Computed values

At the r²SCAN level, the (010) face of Ga3Al2P4Sb (Imm2) (7.9 Å thick layer) shows an ionisation energy of 4.93 eV. At the PBEsol+D3(BJ) level, the (110) face of In3Se2S2 (C2/m) (14.8 Å thick layer) shows an ionisation energy of 5.41 eV. At the r2SCAN+rVV10 level, a 2D sheet of SnS (Cmc2_1) (1L) shows an ionisation energy of 4.94 eV. Experimentally, SnS (Pnma) has an ionisation energy of 4.71 eV (single crystal, 300 K, XPS). According to PBEsol+D3, the (100) face of MgCd2S2Se (Imm2) (4.1 Å thick layer) has an ionisation energy of 6.10 eV. According to HSE06, the (010) face of Cd4S3Te (Cm) (6.4 Å thick layer) has an ionisation energy of 6.34 eV. According to TM, the (010) surface of BaZnO2 (Pna21) (11.0 Å film) has an ionisation energy of 3.60 eV. According to r2SCAN+D3(BJ)-ATM, the (100) face of Rb2PdSSe (Cmc2_1) (7.4 Å thick layer) has an ionisation energy of 2.84 eV. At the HSE06 level, the (010) face of CuGeO3 (P2_1/c) (6.8 Å thick layer) shows an ionisation energy of 8.10 eV. According to r²SCAN, the (11-20) face of InGaPSb (P3m1) (6.3 Å thick layer) has an ionisation energy of 5.11 eV. At the N12-SX level, the (110) face of MgVO3 (Cmcm) (14.0 Å thick layer) shows an ionisation energy of 5.45 eV. According to r2SCAN+rVV10, the neutral point defect V_Co in a sheet of CoTeMoO6 (periodic cell with 36 atoms) (remark: not the ground state; doubtful) has an ionisation energy of 7.37 eV. At the BEEF-vdW level, a (11-20) film of AgInSe2 (about 9 Å thick (on the ordered crystal's own axes), with S for the outermost Se) shows an ionisation energy of 5.76 eV. According to HISS, the (100) surface of CsHO (Pnma) (8.8 Å film) has an ionisation energy of 5.19 eV. According to PBEsol, the (001) face of CaCoF4 (I4_1/a) (5.5 Å thick layer) has an ionisation energy of 5.11 eV. According to LDA, the (001) surface of ZnGeO3 (Pnma) (10.0 Å film) has an ionisation energy of 7.16 eV. At the r²SCAN level, the (11-20) face of CuIrS2 (R-3m) (14.3 Å thick layer) shows an ionisation energy of 5.34 eV. According to sX-LDA, the (100) face of Na2CN2 (C2/m) (7.1 Å thick layer) has an ionisation energy of 4.62 eV. At the LDA level, a (010) thin film of PbS2 (with a thickness of about 10 Å) shows an ionisation energy of 4.47 eV. According to HSE06, the (11-20) surface of CsScS2 (P63/mmc) (3.8 Å film) has an ionisation energy of 5.51 eV. At the r²SCAN level, the (110) face of Pb3Sn2S3Se2 (I4mm) (11.8 Å thick layer) shows an ionisation energy of 4.55 eV. At the PBEsol level, the (11-20) face of RbLuO2 (P6_3/mmc) (6.8 Å thick layer) shows an ionisation energy of 3.01 eV. At the r²SCAN level, a 2D sheet of InCrS3 shows an ionisation energy of 6.56 eV. At the r2SCAN+rVV10 level, a 2D sheet of WSTe (remark: doubtful) shows an ionisation energy of 5.93 eV. According to HSE06, the (11-20) surface of MgHgZn2S4 (R3m) (7.8 Å film) has an ionisation energy of 6.49 eV. According to HSE06, the (010) surface of Rb2ZrCl4Br2 (C2/m) (7.2 Å film) has an ionisation energy of 7.82 eV. According to TASK, the (11-20) face of KIrSe2 (R-3m) (9.7 Å thick layer) has an ionisation energy of 3.26 eV. At the rVV10 level, the (001) face of ScBiO4 (P2/c) (10.6 Å thick layer) shows an ionisation energy of 7.04 eV. According to HISS+SOC, the (010) face of wolframite-type GaTaO4 (11.2 Å thick layer) has an ionisation energy of 9.41 eV. At the rVV10 level, a 2D sheet of PdP2S6 (C2) (2 layers thick) shows an ionisation energy of 6.27 eV. According to HISS, a (001) thin film of Ni2PtF8 (~8 Å thick, indexed on the ordered crystal's axes, outermost F replaced by Br) has an ionisation energy of 7.65 eV. At the HSE06 level, the (100) face of Cs2PtHgBr6 (I4/mmm) (7.8 Å thick layer) shows an ionisation energy of 6.57 eV. According to HSE06+D3, a 2D sheet of Zr2S3Se (Pmn2_1) (1L) has an ionisation energy of 6.71 eV. Experimentally, ZrS1.5Se0.5 (alloy, P-3m1) has an ionisation energy of 6.74 eV ((001) face, photoemission threshold).